Computed values

Q: What does DFT-r2SCAN give for BGe2Mn6 (space group #189)?
A: The cell length a is 6.471 Å, the c is 3.177 Å, the density is 7.002 g/cm³, the mean NN distance is 2.380 Å, the smallest first-neighbour distance of boron is 2.197 Å and the longest B–neighbour distance in the first coordination sphere is 2.197 Å.

Q: What does HSE06+D3 give for CFN (space group #107) (under an applied pressure of 2 GPa)?
A: The cell length a is 4.069 Å, the c is 5.240 Å, the density is 1.723 g/cm³, the mean NN distance is 1.186 Å and the average distance from the F site to its first coordination shell is 1.253 Å.

Q: What does DFT-r2SCAN give for PPt (space group #166) (-3% equibiaxial strain in (0001))?
A: The cell length a is 3.814 Å, the c is 16.62 Å, the density is 10.76 g/cm³, the mean NN distance is 2.324 Å, the smallest first-neighbour distance of phosphorus is 2.324 Å and the longest P–neighbour distance in the first coordination sphere is 3.093 Å.

Q: What does DFT-HSE06 give for AlAsIn3P2Sb (space group #46) (+1% equibiaxial strain in (001))?
A: The cell length a is 8.551 Å, the b-axis lattice constant is 8.602 Å, the c is 11.89 Å, the density is 4.785 g/cm³, the mean NN distance is 2.552 Å and the smallest first-neighbour distance of aluminum is 2.450 Å.

Q: What does DFT-HSE06 give for Pb6CdSnSe8 (space group P2/m) (-1.5% uniaxial strain along [100])?
A: The cell length a is 7.363 Å, the b-axis lattice constant is 4.325 Å, the c is 14.33 Å, the density is 7.772 g/cm³, the mean NN distance is 2.981 Å and the smallest first-neighbour distance of selenium is 2.892 Å.

Task: estimate the DFT-r2SCAN result for ScPd6Te (space group P4/mmm).
Answer: cell length a 4.005 Å, c 8.074 Å, density 10.40 g/cm³ and mean NN distance 2.812 Å

Task: estimate the DFT-r2SCAN result for Hf6Sb2V (space group #189).
Answer: cell length a 7.670 Å, c 3.713 Å, density 11.99 g/cm³, mean NN distance 2.828 Å, smallest first-neighbour distance of vanadium 2.626 Å and longest V–neighbour distance in the first coordination sphere 2.626 Å

Task: estimate the DFT-PBEsol result for As4BaCaMn4 (space group #6) (+2% equibiaxial strain in (001)).
Answer: cell length a 7.026 Å, b-axis lattice constant 3.830 Å, c 7.235 Å, density 5.965 g/cm³, mean NN distance 2.546 Å and smallest first-neighbour distance of calcium 3.027 Å

Task: estimate the DFT-HSE06 result for PbCd3S4 (space group Pm).
Answer: cell length a 7.095 Å, b-axis lattice constant 4.203 Å, c 7.432 Å, density 5.051 g/cm³ and mean NN distance 2.574 Å

Q: What does DFT-r2SCAN give for HfO5PbSi (space group #15)?
A: The cell length a is 6.924 Å, the b-axis lattice constant is 9.203 Å, the c is 7.493 Å, the density is 7.556 g/cm³, the mean NN distance is 1.816 Å and the conventional unit-cell parameter β is 114.6 deg.

Task: estimate the DFT-r2SCAN result for Al3Fe2Hf3Rh (space group #189).
Answer: cell length a 7.043 Å, c 3.301 Å, density 9.733 g/cm³ and mean NN distance 2.590 Å

Task: estimate the DFT-r2SCAN result for MgO4SnZn2 (space group #10).
Answer: cell length a 5.617 Å, b-axis lattice constant 3.051 Å, c 6.024 Å, density 6.015 g/cm³, mean NN distance 2.110 Å and conventional unit-cell parameter β 115.4 deg

Task: estimate the DFT-PBEsol result for F6FeGaIn (space group #5) (parallel spin configuration).
Answer: cell length a 5.379 Å, b-axis lattice constant 9.289 Å, density 4.065 g/cm³ and mean NN distance 2.018 Å

Task: estimate the DFT-HSE06 result for LuScB2O6 (space group R-3).
Answer: cell length a 4.835 Å, c 15.81 Å, density 5.253 g/cm³ and mean NN distance 1.537 Å

Task: estimate the DFT-PBEsol result for CrNiPdPt (space group #10) (-1.6% equibiaxial strain in (010)).
Answer: cell length a 4.448 Å, b-axis lattice constant 2.732 Å, c 4.571 Å, density 13.08 g/cm³, mean NN distance 2.597 Å and smallest first-neighbour distance of platinum 2.597 Å

Task: estimate the DFT-r2SCAN result for As4Ga3In4Sb3 (space group #160) (-1% equibiaxial strain in (0001)).
Answer: cell length a 4.287 Å, c 74.52 Å, density 5.600 g/cm³, mean NN distance 2.558 Å, smallest first-neighbour distance of indium 2.633 Å and longest In–neighbour distance in the first coordination sphere 2.834 Å

Q: What does DFT-HSE06 give for Al4As5In2Sb (space group #156) (under an applied pressure of 8 GPa)?
A: The cell length a is 4.033 Å, the c is 19.83 Å, the density is 4.959 g/cm³, the mean NN distance is 2.431 Å, the smallest first-neighbour distance of aluminum is 2.372 Å and the longest Al–neighbour distance in the first coordination sphere is 2.528 Å.

Q: What does DFT-r2SCAN give for C2IKN2 (space group #12)?
A: The cell length a is 7.376 Å, the b-axis lattice constant is 4.527 Å, the c is 9.013 Å, the density is 2.409 g/cm³, the mean NN distance is 1.633 Å and the conventional unit-cell parameter β is 93.20 deg.

Task: estimate the HSE06+D3 result for beta-acetonitrile (methyl cyanide) (remark: doubtful: two programs disagree under rVV10).
Answer: cell length a 6.003 Å
Experiment gives C2H3N (Cmc21) a = 6.187, b = 5.282, c = 7.887 Å (206 K, diffraction, on the paper's own axes).

Q: What does DFT-r2SCAN give for ordered RhAl0.625Ga0.375 (space group #1) (P1-type order, 58% pairs of dissimilar atoms)?
A: The cell length a is 6.781 Å, the b-axis lattice constant is 6.787 Å, the c is 6.791 Å, the density is 8.761 g/cm³ and the mean NN distance is 2.509 Å.

Q: What does DFT-r2SCAN give for GaGePt6 (space group #121) (+0.8% equibiaxial strain in (001))?
A: The cell length a is 5.559 Å, the c is 7.869 Å, the density is 17.93 g/cm³, the mean NN distance is 2.569 Å, the smallest first-neighbour distance of germanium is 2.489 Å and the longest Ge–neighbour distance in the first coordination sphere is 3.096 Å.

Task: estimate the DFT-r2SCAN result for ilmenite-type CuO3V (space group #148).
Answer: cell length a 4.935 Å, c 14.06 Å, density 5.458 g/cm³, mean NN distance 1.830 Å, smallest first-neighbour distance of oxygen 1.781 Å and longest O–neighbour distance in the first coordination sphere 2.236 Å

Q: What does DFT-PBEsol give for caesium silver bismuth bromide double perovskite (+1% equibiaxial strain in (111))?
A: The cell length a is 11.22 Å, the density is 4.998 g/cm³, the mean NN distance is 3.005 Å, the smallest first-neighbour distance of bromine is 2.763 Å, the longest Br–neighbour distance in the first coordination sphere is 2.847 Å and the out-of-plane strain ε⊥ for the (111) orientation is -1.187 %.
Measurements on unstrained Cs2AgBiBr6 (Fm-3m) find a = 11.29 Å (293 K, powder X-ray diffraction).

Task: estimate the DFT-r2SCAN result for brownmillerite Fe2O5Sr2 (space group #57) (+1.6% uniaxial strain parallel to [010]).
Answer: cell length a 5.472 Å, b-axis lattice constant 11.35 Å, c 15.76 Å, density 4.979 g/cm³, mean NN distance 2.036 Å and smallest first-neighbour distance of oxygen 1.865 Å
When Fe2O5Sr2 (Pbcm) is measured, a = 5.523 Å (single crystal, 100 K, single-crystal synchrotron X-ray diffraction, on the paper's own axes).